Calculated properties

Q: What does revTPSS give for BaSnPCl in R3m, #160 (with the lattice vectors of PbSnPCl)?
A: The calculated band gap E_g is 0.5 eV.

Experiment gives HfTiO4 (orthorhombic, Pbcn) an optical gap of 3.42 eV (film, annealed, indirect allowed transition, XPS Hf:Ti 0.38:0.62, optical absorption).
Q: What does SCAN give for HfTiO4 in P21/m (+1.2% biaxial strain in the (010) plane)?
A: The calculated band gap E_g is 3.7 eV.

Q: What does r2SCAN+rVV10 give for ordered MoS0.75Te1.25 in Cm, #8?
A: The lattice constant a is 28.25 Å, the lattice constant b is 3.397 Å, the unit cell dimension c is 5.870 Å, the mass density is 6.702 g/cm³, the mean nearest-neighbor separation is 2.533 Å and the lattice angle β of the conventional cell is 100.4 °.

Task: estimate the rev-vdW-DF2 result for Sn3Pb5Se7Te in Pm, #6 (remark: doubtful: the gap is so narrow that the bands may be inverted).
Answer: electron band mass 0.17 m0

Task: estimate the GGA-PBE result for TlAlH4 in I4/mcm, #140 ((001) in-plane biaxial strain of +4.5%).
Answer: strain perpendicular to the (001) plane -3.576 %

Q: What does rev-vdW-DF2 give for PbSe in Cmcm (at 3 GPa)?
A: The distance from selenium to the furthest atom in its first coordination sphere is 3.046 Å and the ΔV/V_0 is -6.606 %.

Q: What does GGA-PBE give for LaSc3N4 in Cmmm, #65 (Cmmm ordering)?
A: The calculated band gap E_g is 0.0 eV.

Measurements on unstrained IrTe2 (C2/m) find a band gap of 0 eV (a metal, no gap).
Q: What does GGA-PBE give for IrTe2 in P-3m1 (+2.25% uniaxial strain along [11-20], other dimensions held)?
A: The calculated band gap E_g is 0.0 eV.

Task: estimate the GGA-PBEsol result for Al6P3As2Sb in C2, #5.
Answer: shortest P nearest-neighbour distance 2.387 Å and distance from phosphorus to the furthest atom in its first coordination sphere 2.415 Å

Task: estimate the LDA result for ordered GaTe0.5Se0.5 in R3m, #160 ((0001) in-plane biaxial strain of -3.6%).
Answer: strain energy E_s 24.10 meV per atom and avg. in-plane stress (+ = tension) -4.253 GPa

Q: What does GGA-PBE give for Pb4SnS4Se in R3m (-1.6% biaxial strain in the (11-20) plane)?
A: The volume is 27 Å^3/atom.

Task: estimate the GGA-PBE result for TaMnB4 in R3m, #160 ((0001) in-plane biaxial strain of +2%).
Answer: net spin moment 0.2 μ_B/atom

Q: What does GGA-PBEsol give for LiNi2Tl in P6_3/mmc, #194?
A: The volume is 14 Å^3/atom.

Task: estimate the r²SCAN result for Pb2SSe in P4/nmm (+0.75% biaxial strain in the (001) plane).
Answer: strain perpendicular to the (001) plane -0.159 %

Q: What does MACE-MPA-0 (machine-learned potential) give for Mg2Cd2SiGeO8 in Imm2, #44?
A: The formation energy from the elements is -2.1 eV per atom.

Experimentally, GeSe (Pnma) has a formation enthalpy of -50.3 kJ/mol (298.15 K, fluorine combustion calorimetry).
Task: estimate the r²SCAN result for GeSe in P6_3mc, #186 (remark: doubtful: it includes the strain energy of another functional's geometry).
Answer: formation energy from the elements 0.0 eV per atom

Task: estimate the r²SCAN result for Mo3InS3 in P6_3/m, #176.
Answer: volume 21 Å^3/atom

Q: What does PBE+D3(BJ) give for TiSn2S5Se in P3m1 (+2.25% uniaxial strain along [0001])?
A: The strain energy E_s is 0.622 meV per atom and the longitudinal stress in uniaxial tension (+) or compression (−) is 0.658 GPa.

Q: What does PBE0@PBE give for InGaAlP3 in Cm, #8 (uniaxial [010] strain of +1%, laterally clamped)?
A: The calculated band gap E_g is 2.9 eV.

Q: What does SCAN give for ordered Ga0.2Al0.8P in Imm2, #44 (remark: doubtful)?
A: The electron band mass is 0.33 m0.

Task: estimate the GGA-PBE result for Fe5B2Ge in I4/mcm, #140 (with the lattice vectors of Fe5B2Si).
Answer: mean nearest-neighbor separation 2.103 Å and average distance from the Ge site to its 10 nearest neighbors 2.427 Å

Task: estimate the RPBE result for Ga3PAsSb in Imm2.
Answer: calculated lowest direct bandgap 0.200 eV

When unstrained CsPbCl3 (cubic perovskite, Pm-3m) is measured, the density is 4.168 g/cm³ (323 K, X-ray density).
Task: estimate the GGA-PBEsol result for CsPbCl3 in R3m (-1% biaxial strain in the (0001) plane).
Answer: lattice constant a 7.858 Å, unit cell dimension c 9.933 Å, mass density 4.187 g/cm³, mean nearest-neighbor separation 2.980 Å, shortest Cs nearest-neighbour distance 3.682 Å and distance from cesium to the furthest atom in its first coordination sphere 4.352 Å

Task: estimate the GGA-PBE result for Ca2Hf2SiCl5 in Immm (remark: doubtful).
Answer: electronic density of states near the Fermi level (within about 0.2 eV) 0.222 states/eV per atom

Task: estimate the GGA-PBE result for ordered GaP0.5Sb0.5 in R3m, #160.
Answer: volume 25 Å^3/atom

Q: What does GGA-PBE give for Ga2AlAs3 in Cm (-1.5% uniaxial strain along [100], other dimensions held)?
A: The calculated lowest direct bandgap is 0.569 eV.

Q: What does revPBE+D3 give for InBPAs in R3m, #160?
A: The volume is 19 Å^3/atom.

Q: What does rVV10 give for VNbS4 in P-6m2, #187 ((0001) in-plane biaxial strain of -2.4%)?
A: The electronic density of states near the Fermi level (within about 0.2 eV) is 0.586 states/eV per atom, the spin polarisation of the electronic states near the Fermi level is -15.78 %, the max. atomic spin moment m_s is 0.780 μ_B, the strain energy E_s is 14.79 meV per atom and the avg. in-plane stress (+ = tension) is -5.527 GPa.

Task: estimate the r²SCAN result for Ba4VOs2O12 in R-3m, #166.
Answer: net spin moment 0.3 μ_B/atom

Task: estimate the GGA-PBEsol result for Ba3O2Se in P-3m1, #164.
Answer: elastic stiffness coefficient c13 41.47 GPa, elastic stiffness coefficient c33 95.31 GPa, elastic stiffness coefficient c44 38.27 GPa, ν_VRH 0.287, longitudinal wave velocity of the polycrystalline aggregate 4.132 km s⁻¹ and transverse wave speed c_T in a polycrystalline solid 2.258 km s⁻¹

Q: What does HSE06@PBE give for a 2D sheet of MoO3 (+1.2% in-plane biaxial strain)?
A: The EA is 6.2 eV.

Q: What does GGA-PBE give for HoFeGe in Pnma, #62?
A: The formation energy from the elements is -0.5 eV per atom.